When rock-salt manganese monotelluride (Fm-3m) is calculated with DFT (PBE) (remark: not the ground state), the net magnetic moment μ is 2.27 μB/atom.
When GaS (hexagonal, P63/mmc) is measured, the smallest direct gap is 3.05 eV. When gallium monosulfide (GaS) (R3m) is calculated with PBE+D3(BJ), the calculated minimum direct band gap is 1.544 eV.
We ran DFT (PBE) on Ag4CuNiSn2 (Pm) (+2.4% biaxial strain in the (100) plane) and found that its lattice parameter a is 5.089 Å, its b lattice parameter is 4.719 Å, its lattice constant c is 5.968 Å, its crystallographic density Dx is 9.173 g/cm^3, its average nearest-neighbor distance is 2.767 Å and its shortest Ni–neighbor distance in the first coordination shell is 2.709 Å.
When ordered GaTe0.25Se0.5S0.25 (P3m1) is calculated with SevenNet-0+D3(BJ) (machine-learned potential) (remark: without LO-TO splitting), the highest Γ-point phonon frequency is 288 cm-1.
When PbCl2-type barium difluoride is calculated with DFT (PBEsol) (remark: doubtful), the lattice parameter a is 6.643 Å and the lattice constant c is 7.857 Å.
We ran HSE06@PBE on LuOCl (P4/nmm) and found that its calculated bandgap is 6.73 eV.
We ran DFT (PBE) on an isolated sheet of WSSe (biaxially strained in plane by +2%) (remark: doubtful) and found that its VBM depth below vacuum is 5.70 eV.
As measured, AgBr (Fm-3m) has a Debye temperature of 140 K (calorimetric). We ran GFN1-xTB (tight binding) on AgBr (F-43m) and found that its Debye temperature from elastic wave velocities is 114.0 K.
We ran DFT (PBEsol) on RuIr (P4/mmm) (+0.75% shear strain between [001] and [110]) and found that its min. optical phonon freq. at Γ (imag. as negative) is 155.1 cm-1.
When ordered AlAs0.5P0.5 (P3m1) is calculated with HSE06 hybrid DFT, the calculated minimum direct band gap is 2.721 eV.
When SiGe (P3m1) (+2.4% biaxial strain in the (0001) plane) is calculated with PET-OMAD-S (machine-learned potential), the average volume per atom is 22.0 Å^3/atom.
Experimentally, NiSi2 (Fm-3m) has a volume of 13.17 Å³/atom (diffraction). When NiSi2 (Fm-3m) is calculated with DFT (PBEsol), the average volume per atom is 13.0 Å^3/atom.
When Au2Ni3Sn2 (C2/m) (+1.5% [001] uniaxial strain, lateral dimensions fixed) is calculated with revPBE, the electronic DOS in a window of about ±0.2 eV centered on the Fermi energy is 0.683 states/eV per atom.
We ran PET-MAD-S 1.6 (machine-learned potential) on ordered In0.5Sc0.5N (P3m1) and found that its bulk modulus is 133 GPa.
We ran LAK on CsPbClI2 (P4/mmm) and found that its calculated minimum direct band gap is 2.080 eV.
We ran DFT (PBEsol) on Zr2Ta5C7 (C2/m) and found that its min. optical phonon freq. at Γ (imag. as negative) is 106.1 cm-1.
We ran DFT-LDA on ordered Ge0.5Si2.5N4 (Pm) (-2.25% biaxial strain parallel to (100)) (remark: doubtful) and found that its harmonic mean of the directional hole effective masses is 1.226 m₀ and its strain energy is 16.65 meV/atom.
We ran r2SCAN meta-GGA on CdSnO2 (P4/nmm) (in the MgSnO2 lattice) and found that its electronic DOS in a window of about ±0.2 eV centered on the Fermi energy is 0.169 states/eV per atom.
We ran DFT (PBE) on Li4Nb3Mn3Te2O16 (Cm) (remark: not the ground state; doubtful) and found that its electron band mass is 2.15 m₀.
When InGaAlN3 (Cm) is calculated with DFT (PBEsol), the electron band mass is 0.15 m₀.
We ran rev-vdW-DF2 on ordered Mo2Se0.5S0.5 (P3m1) and found that its crystallographic density Dx is 8.484 g/cm^3, its average nearest-neighbor distance is 2.540 Å, its lattice parameter a is 3.085 Å, its lattice constant c is 23.50 Å and its d_avg (Mo site to first-shell neighbours) is 2.634 Å.
We ran DFT (PBE) on W2MoO9 (Cmmm) (-2% uniaxial strain along [100]) (remark: doubtful: the gap is so narrow that the bands may be inverted) and found that its harmonic mean of the directional hole effective masses is 1.898 m₀.
We ran DFT (PBEsol) on double perovskite Cs2CuBiCl6 (Fm-3m) (at 2 GPa) (remark: without LO-TO splitting) and found that its highest Γ-point phonon frequency is 296 cm-1.
When Ti5Nb (Pmmm) (+1.2% biaxial strain in the (010) plane) is calculated with DFT (PBE), the lattice parameter a is 2.984 Å, the b lattice parameter is 3.879 Å, the lattice constant c is 9.064 Å, the crystallographic density Dx is 5.258 g/cm^3, the average nearest-neighbor distance is 2.867 Å and the shortest Ti–neighbor distance in the first coordination shell is 2.844 Å.